Calculated properties

Within HSE06@PBE, In₃P₂As [P3m1, #156] (+0.75% biaxial strain parallel to (0001)) is found to have a calculated lowest direct bandgap of 1.019 eV.
Within PET-OMat-S (machine-learned potential), NiZrF6 [Fm-3m] (remark: without LO-TO splitting) is found to have a highest Γ-point phonon frequency of 656 cm-1.
Hf₂S (hafnium sulfide) [P6₃/mmc, #194] (at 4 gigapascals) was studied in DFT (PBE) (remark: doubtful: the average over energy may be far from the value at the Fermi level itself, and can even change the other way), where its density of states within about 0.2 eV of the Fermi energy equals 0.399 states/eV per atom.
Mg2ZnO3 [P-3m1] was studied in PET-OMat-S (machine-learned potential), where its volume per atom equals 9.8 Å^3/atom.
As measured, Hf3N4 (I-43d) has a volume of 10.75 Å³/atom (diffraction). cubic Hf₃N₄ was studied in DFT (PBEsol), where its volume per atom equals 10.5 Å^3/atom.
Within revTPSS, CaCdSn2 [P4/mmm] (+2.4% biaxial strain in the (001) plane, other dimensions held) is found to have a density of states within about 0.2 eV of the Fermi energy of 0.396 states/eV per atom, a strain-induced change in total energy of 6.845 meV atom⁻¹ and a mean biaxial stress (tension positive) of 2.430 GPa.
NbTa₂PAs₂ [Pm, #6] was studied in SevenNet-l3i5 (machine-learned potential), where its volume per atom equals 18.3 Å^3/atom.
Within rev-vdW-DF2, zinc blende Sn₀.₅Ge₀.₅ is found to have a heat of formation of 0.04 eV per atom.
Zn₂SbAsO₇ [C2/m, #12] was studied in SevenNet-l3i5 (machine-learned potential) (remark: without LO-TO splitting), where its highest Γ-point phonon frequency equals 860 cm-1.
When LaScO3 (Pnma) at ambient pressure is measured, the band gap is 6.0 eV (onset of optical conductivity). Within HSEsol, LaScO₃ (lanthanum scandium oxide) [R-3c, #167] (at 6 gigapascals) is found to have a calculated band gap Eg of 5.80 eV.
Within DFT (PBE), LiCo₄Ge₆ (lithium cobalt germanide) [I-42m, #121] is found to have an a of 6.152 Å and a c of 8.649 Å.
Within SevenNet-l3i5+D3(BJ) (machine-learned potential), Ba₂ZrSnO₆ (barium zirconium tin oxide) [P4/mmm, #123] (remark: without LO-TO splitting) is found to have a highest Γ-point phonon frequency of 697 cm-1.